crystal & space group & system & method & bulk modulus [GPa] & experiment \\
\hline
MgCd7SSe7 & P3m1 & - & PET-OMAD-S+D3(BJ) (machine-learned potential) & 56 & - \\
MgZrIrIn & F4̄3m, no. 216 & - & PET-OMat-S (machine-learned potential) & 129 & - \\
MoAs₂ & C2/m, no. 12 & under an applied pressure of 10 GPa & PET-OMAD-S (machine-learned potential) & 192 & - \\
SrTiPt2Al & I-4m2 & - & HSE & 103 & - \\
NaAgH₃ & I4/mmm, no. 139 & - & GGA-PBEsol & 64 & - \\
Cu₃Sn & Pm3̄m, no. 221 & - & PET-OMAD-S (machine-learned potential) & 113 & Cu3Sn (Pmmn): bulk modulus = 113.8 GPa (ultrasonic pulse-echo) \\
Ti₃NbMoAl & I4/mmm, no. 139 & - & PET-MAD-S 1.6 (machine-learned potential) & 127 & - \\
V6RhSi & Pm-3 & - & HSE & 231 & - \\
MgBeZn₄Se₂Te₄ & Cm, no. 8 & - & GGA-PBEsol & 52 & - \\
In3B3As4Sb2 & P3m1 & - & PET-OMat-S (machine-learned potential) & 60 & - \\
KLiCdTe₂ & I4̄m2, no. 119 & - & PET-OMAD-S (machine-learned potential) & 20 & - \\
SrLa₂Cu & P4mm, no. 99 & - & PET-OMat-S (machine-learned potential) & 24 & - \\
Si4GeSn3 & Amm2 & - & MACE-MPA-0 (machine-learned potential) & 61 & - \\
Na2YAgI2Br4 & P1 & - & MACE-MPA-0 (machine-learned potential) & 11 & - \\
LiLaS₂ & R3̄m, no. 166 & - & GGA-PBEsol & 46 & - \\
SrFeOsO₆ & P312, no. 149 & - & SevenNet-0 (machine-learned potential) & 79 & - \\
Sc₄InSnC₂ & P6̄m2, no. 187 & - & GGA-PBEsol & 95 & - \\
ZnIn4As4Se & R3m & - & PET-MAD-S 1.6 (machine-learned potential) & 55 & - \\
VMo3Cu4Al4 & I4mm & - & GGA-PBEsol & 165 & - \\
half-Heusler HfIrBi & F4̄3m, no. 216 & - & PET-OMAD-S (machine-learned potential) & 127 & - \\
BaCo₂B₂ & I4/mmm, no. 139 & - & GGA-PBEsol & 106 & - \\
TiRu₂Al₃ & P4/mmm, no. 123 & - & PET-OMat-S (machine-learned potential) & 143 & - \\
Ba₂MgTe₂F₂ & P4̄m2, no. 115 & - & SevenNet-0 (machine-learned potential) & 38 & - \\
Rb₂HCl & P4/mmm, no. 123 & - & PET-OMAD-S (machine-learned potential) & 14 & - \\